When 1T-NiTe2 is calculated with rev-vdW-DF2, the atomic volume is 22.7 Å3/atom. Measurements on it find a volume of 22.94 Å³/atom (diffraction). When orthorhombic Cs1 Hg1 Te3 Y1 (Cmcm) is calculated with r2SCAN+rVV10, the atomic volume is 36.8 Å3/atom. We ran r2SCAN with independent particles and HSE06's gap, at long wavelengths on rhombohedral C1 S1 Y2 (R-3m) (gap: HSE06, wavelength: 589, thickness: 500) and found that its zero-frequency IPA refractive index n(0) is 3.55 and its Δn(ω→0) in the IPA is 0.299. When rhombohedral B2 Er1 In1 O6 (R-3) is calculated with r²SCAN, the theoretical density is 6.04 g/cc and the formation energy ΔE_cp relative to the most competing phases is 16 meV per atom. When the (100) surface of Y12Bi3PO28 (C2/m) is calculated with r²SCAN, the surface energy σ is 0.99 J/m². We ran HSE on orthorhombic Ca3 In2 O6 (Pmc21) and found that its magnetization M is 0.00 μB/atom. We ran r²SCAN on rhombohedral Co1 Lu2 Ru3 (R-3m) and found that its largest atom-resolved magnetic moment is 1.53 μ_B, its J_s is 0.10 T, its unsigned degree of spin polarisation at E_F is 26 % and its min(E_non-FM) − E_FM is 30 meV per magnetic atom. When rhombohedral Ga1 Mn2 O6 Ta1 (R3) is calculated with r2SCAN+U, the atomic volume is 10.9 Å3/atom. We ran r2SCAN+rVV10 on monoclinic In15 La1 Sb16 (Cm) and found that its formation energy from the elements is -0.22 eV per atom. When monoclinic Ca1 F10 Ti2 (C2/m) is calculated with PBE0, the magnetization M is 0.00 μB/atom. We ran r²SCAN on the (100) surface of NiOs (P4/mmm) (no spin) and found that its E_vac − E_F is 4.86 eV. When rhombohedral Cr1 Ho3 O6 (R-3) is calculated with r2SCAN+U, the formation energy from the elements is -3.63 eV per atom. We ran r2SCAN+rVV10 on hexagonal In9 Na1 Ni2 (P6/mmm) and found that its theoretical density is 7.06 g/cc, its formation energy ΔE_cp relative to the most competing phases is 26 meV per atom, its atomization energy per atom is 3.04 eV per atom and its total DOS at the Fermi energy is 0.31 per eV per atom. When the hexagonal Al1 Ni2 Tb1(0001) surface (P63/mmc) is calculated with RPA, on RPBE's structures, the ΔE_ads of CO at the RPA level is -2.03 eV. When Zn4TeSe3 (Pmm2) is calculated with r2SCAN+rVV10, the theoretical density is 5.47 g/cc, the formation energy ΔE_cp relative to the most competing phases is 15 meV per atom and the atomization energy per atom is 2.91 eV per atom. We ran r2SCAN+U on triclinic Cu8 Mn7 O16 Pd1 (P-1) and found that its atomic volume is 11.7 Å3/atom. We ran r²SCAN on the point defect H_i in orthorhombic Ni1 Si1 U1 (Pnma) and found that its interstitial hydrogen binding energy is -0.28 eV, its partial atomic volume of a single added H atom is 10.1 Å3 and its Δμ_tot of the cell upon incorporation of a single H atom is 0.08 μ_B. We ran B3LYP on monoclinic Al1 Bi8 Lu7 O32 (C2) (remark: with spin-orbit coupling) and found that its formation energy ΔE_cp relative to the most competing phases is 95 meV per atom. When the tetragonal Si4 Ta1 Zr5(210) surface (P4/m) is calculated with r2SCAN+rVV10, the surface energy σ is 2.50 J/m². When P as a dilute alloying solute in orthorhombic Co1 Ge2 (Cmce) is calculated with r²SCAN, the solution energy of P relative to its pure element is -0.45 eV, the solution enthalpy ΔH_sol of P at the solid solubility limit is 0.63 eV, the change in crystal volume on incorporating a single phosphorus impurity is -3.1 Å3 and the excess of the dissolution enthalpy at saturation over its element-referenced value is 1.08 eV. When Ni2Mn3O8 (Pmn21) is calculated with r2SCAN+U+rVV10, the formation energy from the elements is -1.66 eV per atom. We ran r²SCAN on monoclinic Ge7 Mn4 O4 S24 Si1 Sr8 (Cm) and found that its magnetization M is 0.00 μB/atom. We ran HSE on monoclinic Ca1 Ga4 O7 (C2/c) and found that its HSE06 conduction-band complexity factor is 1, its HSE06 electron effective mass along the lightest direction is 0.37 m₀, its m_e* (HSE06, heaviest direction) is 0.39 m₀, its minimum vertical separation between the two lowest conduction bands near the CBM (HSE06) is 2.85 eV, its assured Fermi surface complexity factor for electrons from HSE06 is 1 and its assured electron density-of-states effective mass (HSE06) is 0.38 m₀. When tetragonal Bi2 Nb2 O12 Pb1 Sr1 Ti1 (I4mm) is calculated with r2SCAN+rVV10, the magnetization M is 0.00 μB/atom. When orthorhombic K3 Ni2 O4 (Cmcm) is calculated with r2SCAN+U+rVV10 (remark: the magnetic order is undecided), the largest atom-resolved magnetic moment is 0.76 μ_B, the J_s is 0.08 T and the min(E_non-FM) − E_FM is 0.0 meV per magnetic atom. When the rhombohedral N3 O2 Zr8(01-12) surface (R-3m) is calculated with r²SCAN, the r2SCAN-calculated energy of nondissociative adsorption of H2 is -0.21 eV. When orthorhombic Bi1 Cd1 Cl1 S2 (Pnma) is calculated with r2SCAN+rVV10, the DOS effective mass of electrons m_de is 0.76 m₀, the density of states effective mass of holes m_dh is 3.18 m₀, the smallest vertical gap to the next band up among states near the conduction band edge is 0.00 eV, the smallest principal value of the conduction-band effective mass tensor is 0.21 m₀, the electron effective mass in the heaviest direction is 3.12 m₀ and the abs(E_c↑ − E_c↓) is 0.00 eV. When orthorhombic Er2 Ni3 Si5 (Ibam) is calculated with r²SCAN, the formation energy from the elements is -0.81 eV per atom. When rhombohedral Bi1 Cs1 S2 (R-3m) is calculated with HSE, the calculated E_g (direct) is 2.37 eV and the calculated E_g (with SOC) is 1.42 eV. In experiments on Bi1 Cs1 S2 (β, CsSbS2 type, P21/c), the band gap is 1.43 eV. In experiments on Bi1 Cs1 S2 (γ), the band gap is 1.1 eV. We ran r²SCAN on HfMoAl (Imma) and found that its atomic volume is 17.5 Å3/atom. When the orthorhombic C2 Cr1 U1(110) surface (Pnma) is calculated with r²SCAN, the E_vac − E_F is 3.55 eV. When Cs2ZnSnTe4 (I-42m) is calculated with an optimally tuned hybrid (PBE-based, with a spin-orbit correction), the excess of the minimum direct energy gap over E_g as predicted by the optimally tuned hybrid is 0.75 eV.